LaB2C2 (P4/mbm): theory against experiment

Lattice constant a
- calculated, GGA-PBE: 5.402 Å
- calculated, GGA-PBEsol: 5.381 Å
- calculated, r²SCAN: 5.39 Å
- expt.: 5.402 Å (diffraction)

Volume
- calculated, MS-B86bl: 11.64 Å³/atom
- calculated, PET-OMAD-S (machine-learned potential): 11.45 Å³/atom
- calculated, GGA-PBE: 11.62 Å³/atom
- calculated, r²SCAN: 11.62 Å³/atom
- calculated, PET-OMat-S (machine-learned potential): 11.56 Å³/atom
- calculated, r2SCAN+rVV10: 11.55 Å³/atom
- calculated, SevenNet-0 (machine-learned potential): 11.6 Å³/atom
- calculated, GGA-PBEsol: 11.33 Å³/atom
- calculated, PET-MAD-S 1.6 (machine-learned potential): 11.62 Å³/atom
- calculated, SCAN: 11.54 Å³/atom
- calculated, DFT-LDA: 11.11 Å³/atom
- calculated, MACE-MPA-0 (machine-learned potential): 11.45 Å³/atom
- expt.: 11.55 Å³/atom (diffraction)

Lattice constant c
- calculated, GGA-PBEsol: 3.911 Å
- calculated, GGA-PBE: 3.983 Å
- calculated, r²SCAN: 3.99 Å
- expt.: 3.975 Å (polycrystal, powder X-ray diffraction)
- expt.: 3.959 Å (diffraction)